scheelite-type calcium molybdate / r²SCAN+rVV10 / cell volume per atom: 13 Å^3/atom [observed: volume = 12.99 Å³/atom (298 K, diffraction)]
InGaAsP (R3m) / HSE06 / theoretical band gap: 0.7 eV